Calculated properties

According to r2SCAN, Y6MoO12 (R-3) (-1.5% uniaxial strain along [11-20]) has a cell volume per atom of 13.4 Å3/atom.

At the PET-OMat-S (machine-learned potential) level, alumina (Cmc21) shows a cell volume per atom of 13.5 Å3/atom. When Al2O3 (R-3c) is measured, the volume is 8.47 Å³/atom (diffraction).

At the LDA level, potassium tetrachloropalladate(II) (P4/mmm) shows a cell volume per atom of 25.9 Å3/atom. Experiment gives it a volume of 28.77 Å³/atom (diffraction).

At the vdW-DF2 level, SrSnAs (P21/m) shows a cell volume per atom of 32.8 Å3/atom.

At the HSE06 level, MgHg2Zn2Se5 (I-4m2) shows a cell volume per atom of 26.2 Å3/atom.

At the PET-OMAD-S (machine-learned potential) level, MgGa2 (Fd-3m) shows a cell volume per atom of 18.6 Å3/atom. As measured, MgGa2 (P63/mmc) has a volume of 19.01 Å³/atom (diffraction).

At the PET-MAD-S 1.6+D3(BJ) (machine-learned potential) level, HgGaSeI (P3m1) shows a cell volume per atom of 29.1 Å3/atom.

According to r2SCAN+SOC, CuInSnTe4 (I-4) has a cell volume per atom of 33.7 Å3/atom.

According to PBEsol, MgCdGe2P3As (P1) has a cell volume per atom of 22.7 Å3/atom.

At the PET-OMAD-S (machine-learned potential) level, BaLaSi2 (Cmcm) shows a cell volume per atom of 27.8 Å3/atom.

According to HSE06, HgMg3S2Te2 (Cm) has a cell volume per atom of 28.3 Å3/atom.

At the PET-OMat-S (machine-learned potential) level, B8 aluminum phosphide (at 2 gigapascals) shows a cell volume per atom of 15.9 Å3/atom.

At the PBEsol level, CaIn2PbBr6 (R3) (-3% uniaxial strain along [0001]) shows a cell volume per atom of 35.1 Å3/atom.

At the PBEsol level, hafnium titanate (I41md) (uniaxially strained by +1.2% along [001]) shows a cell volume per atom of 11.4 Å3/atom.

At the HSE06 level, TiTa2W (P4/mmm) shows a cell volume per atom of 17.2 Å3/atom.

At the r2SCAN level, SiGe (R3) (at 5 gigapascals) shows a cell volume per atom of 18.5 Å3/atom.